DFT results

Within RPBE, trigonal CaCd2P2 (space group P-3m1, no. 164) (biaxial ε_∥ = +2%, (0001) plane) is found to have a calculated E_gap of 0.86 eV. Experimentally, unstrained CaCd2P2 (P-3m1) has a band gap of 1.58 eV (powder, photoluminescence).

Within DFT-HSE06, rhombohedral Mg2SnGeO6 (space group R3, no. 146) (pressure: 4 GPa) is found to have a calculated E_gap of 5.14 eV.

Within vdW-DF-C09, orthorhombic MnFe2Pd4Co5 (space group Pmm2, no. 25) is found to have a calculated E_gap of 0.00 eV.

trigonal Si6GeSn5 (space group P3m1, no. 156) (biaxial ε_∥ = -2%, (0001) plane) was studied in DFT-HSE06, where its calculated E_gap equals 0.20 eV.

Cs2MnTe2 (space group Ibam) (-4.5% uniaxial strain along [010], other dimensions held) was studied in DFT (LDA), where its calculated E_gap equals 1.09 eV.

Within PBE+D3(BJ), monoclinic SnPtS4 (space group C2/m, no. 12) (+3% strain along the [001] axis, no transverse cell relaxation) is found to have a calculated E_gap of 1.01 eV.

A-type lanthana (biaxial ε_∥ = -3%, (0001) plane) was studied in HSE06@PBE, where its calculated E_gap equals 5.64 eV. Experimentally, unstrained La2O3 (P-3m1) has a band gap of 6.0 eV (indirect, approximate).

tetragonal Sc2InN3 (space group I4/mmm, no. 139) (-0.75% uniaxial deformation along [001]) was studied in GW (G₀W₀@PBE), where its calculated E_gap equals 1.48 eV.

trigonal selenium (space group P3_121, no. 152) (+1% uniaxial deformation along [0001]) was studied in PBE+D3, where its calculated E_gap equals 0.50 eV. As measured, unstrained Se (hexagonal, P3121) has a band gap of 1.74 eV (300 K, direct).

Within DFT-PBEsol, monoclinic TaNb4C5 (space group C2/m, no. 12) (+3% uniaxial deformation along [010]) is found to have a calculated E_gap of 0.00 eV.

Within WC, hexagonal Mn3Ir (space group P6_3/mmc, no. 194) (+1.5% uniaxial deformation along [1-100]) is found to have a calculated E_gap of 0.00 eV. Experiment gives unstrained Mn3Ir (L12 (AuCu3 type), Pm-3m) a band gap of 0 eV (metallic, no gap).

Al3PAs2 (space group I-4m2) was studied in DFT-HSE06, where its calculated E_gap equals 2.16 eV.

Within PBE+D3(BJ), TeSe (space group P3221) (-1.6% biaxial strain in the (0001) plane) is found to have a calculated E_gap of 0.00 eV. As measured, unstrained Se0.5Te0.5 (alloy, P3121) has an optical gap of 0.75 eV (approximate, nominal composition, optical absorption).

Within DFT-PBEsol, orthorhombic Zr2HfTiO8 (space group Immm, no. 71) (biaxial ε_∥ = +0.8%, (001) plane) is found to have a calculated E_gap of 2.51 eV.

hexagonal In2ScGaO6 (space group P-6m2, no. 187) was studied in DFT-PBE, where its calculated E_gap equals 1.97 eV.

Within DFT-r2SCAN, trigonal WMoSe2Te2 (space group P3m1, no. 156) (biaxial ε_∥ = +0.75%, (0001) plane) is found to have a calculated E_gap of 0.70 eV.

tetragonal NaLi2CuO2 (space group I4mm, no. 107) (biaxial ε_∥ = -3%, (001) plane) was studied in TASK, where its calculated E_gap equals 3.56 eV.

rutile-type zirconium dioxide (biaxial ε_∥ = +2.4%, (100) plane) was studied in HSE06@PBE, where its calculated E_gap equals 5.37 eV. As measured, unstrained ZrO2 (phase not stated) has a band gap of 5.8 eV (indirect).

trigonal Mo2SSe2Te (space group P3m1, no. 156) (P3m1-type order, 23% pairs of dissimilar atoms) was studied in SCAN, where its calculated E_gap equals 0.57 eV.

trigonal Ga3As2P (space group P3m1, no. 156) (at the lattice parameters of In3As2P) was studied in DFT (LDA), where its calculated E_gap equals 0.00 eV.

Within DFT-HSE06, hexagonal ScMg2Se3F (space group P-6m2, no. 187) (+3% biaxial strain in (0001), no Poisson relaxation) is found to have a calculated E_gap of 2.61 eV.

Within HSE06@PBE, WSTe (space group R3m) is found to have a calculated E_gap of 0.92 eV.

Within HSE06@PBE, rhombohedral Zn2SnSiO6 (space group R3, no. 146) is found to have a calculated E_gap of 4.20 eV.

Within DFT-PBEsol, tetragonal Sc3Ga2N5 (space group I4/mmm, no. 139) is found to have a calculated E_gap of 0.32 eV.